Computed values

| Crystal | Symmetry | Method | Result | measured |
|---|---|---|---|---|
| 211 MAX phase V<sub>2</sub>AlC | - | DFT (r2SCAN) | phonon-limited resistivity at 300 K along the best direction in r2SCAN 13.72 μΩ cm; ratio of the highest to the lowest resistivity by direction in r2SCAN 4.52; phonon-limited resistivity at 77 K by Ziman's formula 1.08 μΩ cm; rise of the phonon-limited resistivity with temperature at 300 K in r2SCAN 0.458 % per K; Drude lifetime of the electrons at 300 K in r2SCAN 15.6 fs; plasma energy in r2SCAN 4.11 eV | - |
| CrB-type CaSi | - | DFT (r2SCAN) | density 2.39 g/cm³; energy above competing phases -62 meV/atom; cohesive energy 3.98 eV/atom; states at Fermi level 0.37 per eV per atom | density 2.39 g/cm³ |
| RbIO<sub>2</sub>F<sub>2</sub> | No. 29 | r²SCAN+rVV10 | volume 18.0 Å³ per atom | - |
| LaScSi | I4/mmm | r²SCAN+rVV10 | volume 25.4 Å³ per atom | - |
| scandium aluminum boride (Sc<sub>2</sub>AlB<sub>6</sub>) | No. 191 | PBEsol, at 300 K with vibrations | volume at 300 K with vibrations by PBEsol 9.43 Å³ per atom | - |
| ε-TiH<sub>2</sub> | No. 139 | r²SCAN, Reuss's bound at 300 K | Reuss bulk modulus at 300 K by r2SCAN 130 GPa | bulk modulus 142 GPa (powder, synchrotron X-ray diffraction to 90 GPa) |
| LiMgBN<sub>2</sub> | No. 119 | TASK | calculated band gap 4.67 eV | - |
| strontium silver phosphide (SrAg<sub>2</sub>P<sub>2</sub>) | No. 139 | DFT (r2SCAN) | density 6.02 g/cm³; energy above competing phases 70 meV/atom; states at Fermi level 0.31 per eV per atom | - |